Crystal  Space group  Functional  Average volume per atom [A^3/atom]  experimental value
Al<sub>4</sub>Ga<sub>5</sub>Zn  C2/m  r2SCAN  17.8  -
CuRh<sub>2</sub>Sb  I4/mmm  r2SCAN  14.6  -
AsSSm  Pnma  r2SCAN  21.9  volume = 21.47 Å³/atom (diffraction)
NdScSb  I4/mmm  r2SCAN+rVV10  27.2  -
MnCo2As  Fm-3m  r2SCAN  11.8  -
Li2MgCdAs2  P-4m2  r2SCAN  20.0  -
Ba<sub>3</sub>In<sub>4</sub>Zn<sub>2</sub>  C2/m  r2SCAN  31.3  -
Cu3GeCl2F6  C2/m  r2SCAN  14.0  -
I<sub>8</sub>K<sub>2</sub>Sn<sub>3</sub>  C2/m  r2SCAN+rVV10  44.8  -
Al<sub>4</sub>BaSr<sub>2</sub>  Immm  r2SCAN  33.0  -
AgLaSe<sub>3</sub>Sn  Cmcm  r2SCAN+rVV10  26.3  -
La12Ru6In  Im-3  r2SCAN  29.0  -